Relaxed structures from a DFT study of B on O's site in Nb2O5 (C2/c)

They can include metastable forms and reference structures, such as a clean host or a free molecule. Learned potentials proposed many of the starting structures, and made any amorphous part.

A periodic cell (BNb20O49, charge +3), relaxed in DD-RSH-CAM with forces of up to 0.35 eV/Å left:
70
Lattice="6.3972 -7.3394 0.0298 -7.8231 -2.4465 5.3619 -4.9713 -7.3394 -5.4214" pbc="T T T"
Nb -0.758 -13.606 -4.304
O -5.344 -6.783 -4.131
Nb -3.572 -6.135 -4.053
Nb -3.565 -11.061 -3.982
O -1.726 -15.027 -3.419
O -1.609 -10.151 -3.307
O 2.168 -11.947 -2.752
O -4.175 -9.481 -2.772
O -7.085 -10.021 -2.693
O -0.757 -7.581 -2.576
O -0.608 -12.676 -2.539
O -3.125 -11.889 -2.054
O 3.214 -9.4 -2.12
O -3.208 -6.883 -2.111
Nb -1.412 -10.805 -1.527
Nb -7.847 -8.599 -1.459
Nb 2.283 -10.797 -1.408
Nb -1.566 -6.122 -1.392
Nb -4.123 -13.446 -1.337
B -0.422 -13.286 -1.339
O -5.948 -12.728 -1.273
O 0.406 -10.391 -1.289
Nb -4.348 -8.444 -1.336
O -6.224 -7.204 -1.288
O 0.281 -5.486 -1.329
Nb 1.944 -6.257 -1.197
O -2.505 -14.322 -0.662
O -8.789 -11.887 -0.682
O -2.371 -9.527 -0.608
O 3.995 -7.068 -0.63
O -2.659 -4.613 -0.644
O -0.891 -12.465 -0.33
O -4.929 -14.845 -0.072
O -5.049 -9.902 -0.124
O 1.435 -7.711 -0.087
O 1.536 -2.706 -0.022
O -1.501 -2.286 -0.022
O -7.836 -14.409 0.112
O -7.819 -9.473 0.113
O -1.517 -7.078 0.103
O -3.755 -12.399 0.602
O -10.322 -10.062 0.625
O -4 -7.56 0.664
O 2.442 -5.265 0.71
O -4.02 -2.86 0.65
Nb -8.532 -6.182 1.244
O -6.711 -11.603 1.334
Nb -8.464 -10.928 1.263
Nb -4.909 -10.94 1.285
O -0.349 -4.313 1.345
Nb -2.193 -3.729 1.312
O -0.382 -9.203 1.421
Nb -2.156 -8.516 1.358
Nb 1.406 -8.686 1.471
O -6.686 -6.79 1.451
Nb -4.943 -6.373 1.846
O -3.165 -10.01 2.013
O -9.505 -7.57 1.981
O -3.186 -5.229 2.083
O -5.654 -9.528 2.609
O 0.782 -7.092 2.608
O -8.493 -5.037 2.638
O -5.629 -4.646 2.588
O -2.197 -7.514 2.832
O -4.653 -2.172 3.321
O -4.718 -7.09 3.481
Nb -2.74 -11.023 3.954
Nb -2.688 -6.017 4.111
Nb -5.617 -3.69 4.115
O -7.401 -3.024 4.075

A periodic cell (BNb20O49, charge +4, atomic moments summing to 0.9 μB), relaxed in r2SCAN with forces of up to 1.06 eV/Å left:
70
Lattice="6.3972 -7.3394 0.0298 -7.8231 -2.4465 5.3619 -4.9713 -7.3394 -5.4214" pbc="T T T"
Nb -0.67 -13.572 -4.312
Nb -3.374 -6.27 -4.203
Nb -3.437 -11.011 -4.15
O -5.259 -6.735 -4.068
O -1.707 -14.977 -3.451
O -1.651 -10.185 -3.463
O -4.172 -9.456 -2.98
O -6.947 -9.937 -2.569
O -0.77 -7.571 -2.624
O -0.435 -12.733 -2.331
O -3.099 -11.882 -2.09
O 3.142 -9.494 -2.081
O -3.294 -6.886 -2.122
O 0.441 -10.319 -1.507
B -6.014 -6.047 -1.487
O -6.007 -12.587 -1.422
Nb -1.417 -10.938 -1.406
Nb -7.873 -8.549 -1.448
Nb -4.164 -8.544 -1.417
O -6.006 -7.451 -1.434
Nb -1.46 -6.067 -1.409
Nb 2.091 -6.023 -1.396
O 0.327 -5.315 -1.448
Nb -4.256 -13.309 -1.325
Nb 2.215 -10.735 -0.989
O -8.809 -11.833 -0.803
O -2.416 -9.371 -0.785
O -2.417 -14.297 -0.721
O 4.032 -6.963 -0.7
O -2.542 -4.547 -0.686
O -5.119 -5.353 -0.626
O -5.033 -9.947 -0.288
O 1.482 -2.755 -0.306
O -4.942 -14.88 -0.221
O 1.468 -7.585 -0.245
O -1.403 -11.893 0.141
O -7.795 -9.472 0.111
O -1.383 -7.038 0.122
O -1.468 -2.193 0.103
O -7.794 -14.301 0.185
O -10.297 -10.2 0.507
O -3.918 -12.494 0.597
O -3.868 -7.667 0.612
O 2.514 -5.244 0.646
O -4.006 -2.76 0.724
Nb -8.441 -11.074 1.248
O -6.744 -6.829 1.236
Nb -8.508 -6.145 1.224
O -6.683 -11.77 1.267
Nb -4.934 -10.952 1.267
O -0.332 -9.297 1.293
Nb -2.11 -8.556 1.331
O -0.258 -4.42 1.339
Nb 1.353 -8.37 1.405
Nb -4.904 -6.203 1.363
Nb -1.999 -3.702 1.373
O -3.151 -10.114 1.971
O -9.744 -7.575 1.96
O -3.105 -5.178 1.961
O -5.654 -4.551 2.305
O -5.679 -9.496 2.461
O 0.674 -6.958 2.494
O -8.471 -5.147 2.792
O -2.085 -7.58 2.866
O -4.617 -6.95 3.314
O -4.612 -2.033 3.327
Nb -2.746 -11.027 3.932
Nb -5.641 -3.675 3.895
O -1.012 -10.228 4.046
Nb -2.806 -6.053 4.014
